formula, symmetry, system, observed, functional, remark, result
Ti2GeO, Cmmm, -, -, RPBE, -, computed energy gap 0.0 eV
L10 NiPt, "P4/mmm, #123", -, "NiPt (disordered, Fm-3m): saturation moment per atom = 0.25 μB (disordered, vibrating sample magnetometer)", revPBE, -, magnetic moment per atom 0.5 Bohr magnetons per atom
Ge2Si, "P3m1, #156", -, -, HSE06, -, computed energy gap 1.0 eV
InGa3Al2P6, "Pm, #6", under uniaxial strain of +1.5% in the [010] direction, -, WC, -, computed energy gap 1.5 eV
tiemannite (HgSe), -, "(111) biaxial strain, ε = -1.2%", -, r²SCAN, -, "energy difference ΔE with respect to the unstrained lattice 2.108 meV per atom; average in-plane normal stress (+ tensile, − compressive) -0.962 GPa"
fluorite-type CoSi2, "Fm-3m, #225", -, -, PBE, without LO-TO splitting, ω_max(Γ) 330 cm-1
MoSnO4, Cmmm, +1.2% shear strain between [010] and [100], -, PBEsol, -, magnetic moment per atom 0.0 Bohr magnetons per atom
Na2KS3, "Amm2, #38", "uniaxial ε_[100] = +2.25%, ε⊥ = 0", -, vdW-DF-cx, -, computed energy gap 1.1 eV
CuAgCr2Ti2S8, "Imm2, #44", under uniaxial strain of +2% in the [100] direction, -, r²SCAN, -, lattice parameter a 7.230 Å; b lattice parameter 7.178 Å; c 9.974 Å; ρ_calc 4.027 g cm⁻³; average nearest-neighbor distance 2.362 Å; minimum first-shell distance around Ag 2.417 Å
Ga4AlP2As3, I-4m2, -, -, PBEsol, -, average volume per atom 22 Å³ per atom
Y3ScSi6N8O6, "Cm, #8", -, -, PBEsol, -, E_f -2.2 eV atom⁻¹
In3ScN4, P3m1, on the lattice of In3AlN4, -, PBEsol, -, elastic Debye temperature θD 368.1 K
ordered Sn1.5Ge1.5As4, "R3, #146", -, -, PBE, without LO-TO splitting, ω_max(Γ) 243 cm-1
Nb2InC MAX phase, -, -, -, PW91, -, average volume per atom 16 Å³ per atom
Cd3Mg3S5Te, "P3m1, #156", -, -, MACE-MPA-0+D3(BJ) (machine-learned potential), -, average volume per atom 25 Å³ per atom
SnO2, "P6_3mc, #186", -, SnO2 (P42/mnm): density = 6.95 g/cm³ (298 K), PBE+D3(BJ), -, ρ_calc 6.285 g cm⁻³; average nearest-neighbor distance 2.117 Å; lattice parameter a 3.232 Å; c 8.804 Å; average distance from the O site to its 3 nearest neighbors 2.118 Å
GeScSb3S7, "P3m1, #156", under uniaxial strain of -2% in the [0001] direction, -, HSE06, -, computed direct band gap 0.934 eV
Ni2WO6, "P4_2/mnm, #136", -, -, PBE+U, -, lattice parameter a 4.644 Å; c 8.957 Å
ordered Sn0.625Ge0.375, "P-43m, #215", -, -, PBEsol, -, average volume per atom 30 Å³ per atom
CsRbSnBr6, F-43m, -, -, PBE, -, bulk modulus B 8 GPa
IrAl2, "P4/mmm, #123", "(001) biaxial strain, ε = +2%", -, MACE-MPA-0 (machine-learned potential), -, average volume per atom 18 Å³ per atom
ordered InP0.5As0.5, "P-4m2, #115", "(110) biaxial strain, ε = +1%", -, PW91, -, computed energy gap 0.0 eV
hexagonal CdSe, -, with the lattice vectors of CdS, -, PBE+D3(BJ), without LO-TO splitting, ω_max(Γ) 227 cm-1
Zn2SnGeO6, "R3, #146", "(0001) biaxial strain, ε = +0.8%", -, vdW-DF-cx, -, computed energy gap 1.4 eV
ordered Sc0.8Al0.2N, "I4/mmm, #139", under 5 GPa, -, LDA, -, computed energy gap 0.0 eV
ordered GeS0.5Te0.5, "Cm, #8", under uniaxial strain of -1.5% in the [010] direction, -, PBEsol, -, computed energy gap 0.3 eV
NbVN2, "P3m1, #156", "uniaxial ε_[1-100] = +2%, ε⊥ = 0", -, PBE, -, average electron speed at the Fermi level 2.555 10⁵ m/s; energy difference ΔE with respect to the unstrained lattice 3.580 meV per atom; uniaxial tensile stress (negative in compression) 5.095 GPa
C, -, sheet, -, LAK, -, average in-plane Young's modulus of the sheet 364.9 N/m
brownmillerite Sr2In2O5, Ima2, -, volume = 15.46 Å³/atom (diffraction), PBE, -, average volume per atom 16 Å³ per atom
cubic SrTiO3, "Pm-3m, #221", under 6 GPa, "SrTiO3 (Pm-3m): electron mass = 1.5 mₑ (a cyclotron mass, at a low temperature, by quantum oscillations, on electron-doped single crystals)", PW91, -, average electron effective mass 0.53 m_e
X1-Lu2SiO5, -, "(001) biaxial strain, ε = -1.5%", -, PET-OMat-S (machine-learned potential), -, "energy difference ΔE with respect to the unstrained lattice 5.787 meV per atom; average in-plane normal stress (+ tensile, − compressive) -4.968 GPa"
Co2Ni3Cu2, "Cm, #8", -, -, PET-OMat-S (machine-learned potential), -, E_f 0.0 eV atom⁻¹